Computed values

compound & symmetry & case & method & remark & result & observed \\
\hline
Sr$_{5}$N$_{2}$S$_{2}$ & C2/m, No. 12 & (010) surface plane, 7.3 Å thick film & DFT-LDA & doubtful: it includes the strain energy of another functional's geometry & γ$_{surf}$ 0.84 J/m2 & - \\
tetragonal LaVO4 & I41/amd & W substituting for V, 12.5% W & GGA-PBEsol & - & theoretical widest band gap in the vicinity of the Fermi level 3.038 eV; theoretical energy gap between occupied and unoccupied states 0.000 eV & LaVO4 (P21/c): optical gap 3.4 eV (roughly, from a Tauc plot that assumes an indirect gap, at room temperature, by diffuse reflectance, on a polycrystal) \\